First-principles data

| Formula | Space group | System | experiment | Theory | Remark | Result |
|---|---|---|---|---|---|---|
| Mn2LaGeSi | I4mm | biaxial ε∥ = +1.5%, (001) plane | - | AM05 | - | magnetization M 0.71 μ_B/atom |
| NbMn2S6 | C2/m | - | - | PBEsol+SOC | - | density of states within about 0.2 eV of the Fermi energy 0.417 states/eV per atom; max. atomic spin moment ms 2.653 μB; largest absolute orbital contribution to an atom's magnetic moment 0.003 μB |
| IrMo8 | I4/mmm | - | - | PBEsol | - | density of states within about 0.2 eV of the Fermi energy 1.000 states/eV per atom |
| Ni7Ir | Fm-3m | ε = +3% along [001], all other strain components zero | - | PBEsol+DMFT | - | maximum dynamically screened moment of a d shell in the paramagnetic state 0.502 μB; largest instantaneous d-electron local moment 1.054 μB; effective mass enhancement 2.043 |
| CdRb2GeSe4 | I-4 | - | - | PBEsol | - | mh* (harmonic average over directions) 0.646 m0 |
| LaCsSeTe | R3m | - | - | PBEsol | - | elastic tensor component C13 20.25 GPa; elastic tensor component C33 51.75 GPa; elastic tensor component C44 18.62 GPa; Poisson's ratio (Voigt–Reuss–Hill average) 0.269; aggregate compressional wave velocity VP 3.177 km s⁻¹; aggregate shear-wave velocity VS 1.786 km s⁻¹ |
| ordered ReTiS1.5Te2.5 | P3m1 | - | - | PET-OMAD-S (machine-learned potential) | doubtful: it includes the strain energy of another functional's geometry | formation energy per atom -0.36 eV per atom |
| HfVNi4Si4 | Cmmm | - | - | LDA | doubtful: it includes the strain energy of another functional's geometry | formation energy per atom -0.62 eV per atom |
| cubic perovskite NiTlF3 | - | biaxial ε∥ = +1%, (110) plane | - | PBEsol | - | max. atomic spin moment ms 1.558 μB; E_strained − E_unstrained 1.167 meV/atom; mean in-plane normal stress in the tension-positive convention 1.389 GPa |
| Zr2B3 | Cmcm | +1% strain applied along the [001] axis | - | PBEsol | - | theoretical bandgap 0.00 eV |
| platinum(IV) sulfide | P2_1/c | - | - | rev-vdW-DF2 | - | theoretical smallest valence-to-conduction band gap at the same k-point 1.408 eV |
| RhCo4 | I4/m | pressure: 16 GPa | - | r2SCAN | doubtful | mean atomic volume 10.9 Å³ per atom |
| aluminium oxide | P6_3/mmc | - | Al2O3 (R-3c): volume = 8.47 Å³/atom (diffraction) | LC-ωPBE | - | mean atomic volume 9.0 Å³ per atom |
| Hg4Sr2Ba | Immm | - | - | AM05 | doubtful: it includes the strain energy of another functional's geometry | formation energy per atom -0.48 eV per atom |
| Al3InBAs5 | R3m | under +1.5% shear between [11-20] and [1-100] | - | HSE06 | - | theoretical smallest valence-to-conduction band gap at the same k-point 0.205 eV |
| AuMnSe4 | P2/m | ↑↑↓ | - | HSE06 | - | max. atomic spin moment ms 3.723 μB |